First-principles data

formula & space group & system & method & result & measured \\
\hline
triclinic ordered Si$_{1.5}$Ge$_{0.5}$N$_{2}$O & P1 & - & r2SCAN & energy of mixing from Ge2N2O and Si2N2O in the Cmc21 structure 2.144 meV/atom & - \\
Ni & Fm-3m & - & PW91 & density of states within about 0.2 eV of the Fermi level 1.740 states/eV per atom; mean Fermi velocity 2.696 10⁵ m/s; spin polarisation near the Fermi level -79.91 %; largest spin moment on one atom 0.606 μB & ordered moment 0.6 μB (for Ni, reduced to saturation at 0 K) \\
YRu3B2 & P6/mmm & neutral Ru vacancy, 36-atom cell & PBEsol & mean outward shift of the defect site's first shell of neighbours 0.003 Å; largest shift of a host atom 0.105 Å & - \\
trigonal cesium rubidium tin fluoride (CsRbSnF$_{6}$) & P3m1 & - & PET-MAD-S 1.6+D3(BJ) (machine-learned potential) & volume 18 Å³ per atom & - \\
trigonal HfTe$_{2}$ (hafnium ditelluride) & P$\bar{3}$m1 & nanosheet, 3-layer & LDA & work function 5.0 eV & - \\
hcp cobalt (0001) & P6$_{3}$/mmc & t$_{film}$ = 15.8 Å & PBEsol & work function 5.1 eV & work function 5.1 eV (hcp, (0001) face, 300 K, photoemission) \\
orthorhombic ordered Ta$_{0.8}$Nb$_{0.2}$N & Amm2 & O$_{N}$ (site 4 of 5), dopant: O, 10% & PBEsol & lattice constant a 2.878 Å; lattice constant b 2.929 Å; lattice constant c 25.33 Å; mean distance from the doped site to its 6 nearest neighbours 2.233 Å; change in volume per atom 0.225 % & - \\
cubic platinum bismuth sulfide (Pt$_{3}$Bi$_{2}$S$_{2}$) & I2$_{1}$3 & Br$_{S}$, 1 out of 8 & PBE & density of states within about 0.4 eV of the Fermi level 0.263 states/eV per atom & - \\